ZnC3H9P2O6N·H2O (P-1): calculated and measured properties

### Volume
| source | value | notes |
|---|---|---|
| HSE06+D3 | 8.98 Å³/atom | calculated |
| r2SCAN+rVV10 | 8.89 Å³/atom | calculated |
| experiment | 9.20 Å³/atom | 110 K, diffraction |